## rhombohedral Pt5Ag3 in R-3m
MACE-MPA-0 (machine-learned potential) results
volume: 16.1 Å³/atom

## Hf3NbCN3 in Amm2, -1.5% biaxial strain in the (001) plane
PET-OMAD-S (machine-learned potential) results
volume: 11.1 Å³/atom

## TiCo in Pm-3m, +1% biaxial strain in the (110) plane
DFT (PBEsol) results
volume: 12.8 Å³/atom

## tetragonal W2MnRu3 in P4/mmm
WC results
remark: not the ground state
volume: 13.8 Å³/atom

## rhombohedral Zr2TiS3Se3 in R3, uniaxial strain ε = +0.5% along [11-20]
rev-vdW-DF2 results
volume: 22.8 Å³/atom

## orthorhombic Li2Ba2BiSb in Imma, biaxially strained by -2% in the (001) plane
MACE-MPA-0 (machine-learned potential) results
volume: 31.2 Å³/atom

## gamma-molybdenum monocarbide in P-6m2
TPSS results
volume: 10.4 Å³/atom

## PdPtB in Pmn21
PET-MAD-S 1.6 (machine-learned potential) results
volume: 13.0 Å³/atom

## monoclinic C9H10N2 in P21
r²SCAN+D3(BJ) results
volume: 8.9 Å³/atom
measured: volume 9.33 Å³/atom (153 K, diffraction)

## tetragonal Pt5Ni2 in I4/mmm
DFT (PBEsol) results
volume: 13.8 Å³/atom

## hexagonal CdMoN2 in P63mc
PET-OMAD-S (machine-learned potential) results
volume: 11.7 Å³/atom

## rhombohedral CsS3Cl in R3m
AM05 results
volume: 40.6 Å³/atom

## monoclinic HfMo3N4 in C2/m, uniaxial strain ε = -1% along [001]
DFT (r2SCAN) results
volume: 10.4 Å³/atom

## SnPt2O6 in C2/m
HSE06+D3 results
volume: 12.3 Å³/atom

## trigonal InGa5P2Sb4 in P3m1
DFT (PBEsol) results
volume: 26.6 Å³/atom

## orthorhombic W2MoReSe8 in Imm2, biaxially strained by +2% in the (010) plane
r²SCAN+D3(BJ) results
volume: 21.0 Å³/atom

## cubic CoCuAs in F-43m
DFT (r2SCAN) results
volume: 13.8 Å³/atom

## trigonal MgMnF6 in P312
DFT (PBEsol) results
volume: 11.1 Å³/atom

## EuCu in P63/mmc
SevenNet-l3i5 (machine-learned potential) results
volume: 28.3 Å³/atom

## GaPd6Te in P4/mmm
DFT (PBEsol) results
volume: 15.3 Å³/atom

## Ga3Al2AsNP3 in C2221
DFT (PBEsol) results
volume: 18.3 Å³/atom

## PtPdHgIn in Pmmm, at 12 GPa
DFT (PBEsol) results
volume: 16.1 Å³/atom

## rhombohedral RbK2Cu3P2 in R-3m, uniaxial strain ε = +2.25% along [11-20]
DFT (r2SCAN) results
volume: 23.9 Å³/atom

## TeI4 in I41/amd, +2.25% uniaxial strain along [001]
rev-vdW-DF2 results
volume: 42.2 Å³/atom

## trigonal Ru5Pt2Si2Ge2 in P3m1, under 15 GPa pressure
MACE-MPA-0 (machine-learned potential) results
volume: 13.9 Å³/atom

## In5GaAlN7 in R3m, -1% uniaxial strain along [0001]
PET-MAD-S 1.6 (machine-learned potential) results
volume: 11.4 Å³/atom

## rhombohedral FeAu in R-3m, NM calculation
OFR2 results
volume: 13.7 Å³/atom

## tetragonal LiCoC4O4 in I-4m2
PET-OMat-S (machine-learned potential) results
volume: 13.9 Å³/atom

## orthorhombic Zr2Si2CGe3 in Cmm2
DFT (PBEsol) results
volume: 18.3 Å³/atom

## tetragonal carbon dioxide in P42/mnm
DFT (LDA) results
volume: 11.6 Å³/atom
measured: CO2 (Pa-3): volume 14.82 Å³/atom (150 K, diffraction)

## monoclinic La6SbBi5 in C2/m, uniaxial strain ε = +0.75% along [100]
MACE-MPA-0 (machine-learned potential) results
volume: 37.0 Å³/atom

## Ir3CuZn4 in Cmcm
DFT (PBEsol) results
volume: 13.2 Å³/atom